Within PW91, Pd<sub>4</sub>Ni<sub>3</sub> (space group #166) (antiferromagnetic order between adjacent (11-20) planes) (remark: doubtful) is found to have an average DOS within approximately ±0.4 eV of the Fermi level of 1.716 states/eV per atom.

Within PBEsol, LiNbO<sub>3</sub> (LN) (space group #12) (remark: doubtful) is found to have a m<sub>e</sub>* of 1.37 mₑ.

Ce2BaSnO6 (space group R3) (on the lattice of Ce2SnPbO6) was studied in PBEsol (remark: doubtful), where its direction-averaged hole mass m<sub>h</sub> (harmonic mean) equals 2.074 mₑ.

Within r2SCAN, CoPdNi<sub>2</sub>Si<sub>8</sub> (space group #8) (at p = 3 GPa) is found to have a maximum first-shell Si–neighbour separation r<sub>max</sub> of 2.928 angstrom and a relative volume variation of -1.728 %.

Within PBE, Ru7Co (space group Im-3m) is found to have an average DOS within approximately ±0.2 eV of the Fermi level of 1.898 states/eV per atom, an electron spin polarization in an energy window around E<sub>F</sub> of -2.96 % and a maximum site-projected spin moment of 1.686 μB.

Within r²SCAN+D3(BJ), TiSnS4 (space group Cm) (-3% biaxial strain in the (100) plane) is found to have a maximum first-shell S–neighbour separation r<sub>max</sub> of 2.574 angstrom and an out-of-plane strain normal to (100) of 1.847 %.

CsF (caesium fluoride) (space group #225) (using the TlF cell parameters) was studied in r2SCAN, where its m<sub>e</sub>* equals 0.50 mₑ.

AgCrSe<sub>2</sub> (silver chromium diselenide) (space group #166) was studied in revPBE, where its net spin moment equals 0.75 μB/atom. Experimentally, AgCrSe2 (hexagonal delafossite-type, polar R3m) has a saturation moment per atom of 0.7 μB (single crystal, in a saturating field, pulsed-field magnetization).

Within SCAN, NbW2MoSi8 (space group P2/m) (remark: doubtful: it includes the strain energy of another functional's geometry) is found to have a formation energy from the elements of -0.35 eV/atom.

Within WC, PdAu<sub>3</sub>Sn<sub>2</sub> (space group #12) ((001) in-plane biaxial strain of +1.5%) is found to have an average DOS within approximately ±0.4 eV of the Fermi level of 0.391 states/eV per atom.

Within PBEsol, HfWTi<sub>2</sub>O<sub>8</sub> (space group #25) ((001) in-plane biaxial strain of -0.75%) is found to have a volume of 17.3 A^3/atom.

Within PBEsol, In<sub>2</sub>GaAlSbAs<sub>3</sub> (space group #25) is found to have a cell parameter a of 4.239 angstrom, a b-axis lattice constant of 8.454 angstrom, a c of 5.974 angstrom, a mass per unit volume of 5.220 g/cm³, an average nearest-neighbor distance of 2.542 angstrom and a shortest center-to-vertex distance in the Sb coordination polyhedron of 2.612 angstrom.

hexagonal tricobalt nitride was studied in PET-OMat-S (machine-learned potential), where its formation energy from the elements equals 0.05 eV/atom.

InAl<sub>4</sub> (space group #166) was studied in LDA (VWN), where its average DOS within approximately ±0.2 eV of the Fermi level equals 0.440 states/eV per atom.

NbWS<sub>2</sub>Se<sub>2</sub> (space group #187) was studied in PBE+D3(BJ), where its average DOS within approximately ±0.2 eV of the Fermi level equals 0.491 states/eV per atom.

Within HSE06@PBE, Ga5AlP6 (space group P3m1) is found to have a theoretical lowest direct bandgap of 2.143 eV.

LiNCO (space group #160) was studied in HSE06@PBE, where its theoretical lowest direct bandgap equals 6.387 eV.

BaCaHf2O6 (space group P4mm) (P4mm order with 67% unlike pairs) was studied in MACE-MPA-0 (machine-learned potential), where its formation energy from the elements equals -3.48 eV/atom.

Hg<sub>3</sub>S<sub>2</sub>Se (space group #5) was studied in PBE+D4, where its volume equals 24.6 A^3/atom.

Within HSE06@PBE, rhombohedral potassium niobium oxide (space group #160) is found to have a theoretical electronic band gap of 3.99 eV.

Sc<sub>2</sub>AlGaO<sub>6</sub> (space group #146) ((0001) in-plane biaxial strain of -1.2%) was studied in HSE06, where its theoretical lowest direct bandgap equals 6.827 eV.

rock-salt calcium sulphide (space group #225) was studied in PBE+D3, where its volume equals 22.8 A^3/atom. Measurements on it find a volume of 23.03 Å³/atom (diffraction).

Within PBEsol, cubic lithium sulphide is found to have a min. optical phonon freq. at Γ (imag. as negative) of 334.9 cm-1, a mean clamped-ion dielectric constant of 3.964, a mean long-wavelength refractive index of 1.991 and a Δn (n<sub>e</sub> − n<sub>o</sub>) of 0.000.

Within PBEsol, VW<sub>7</sub>N<sub>8</sub> (space group #156) (+1.5% [0001] uniaxial strain) is found to have a volume of 9.9 A^3/atom.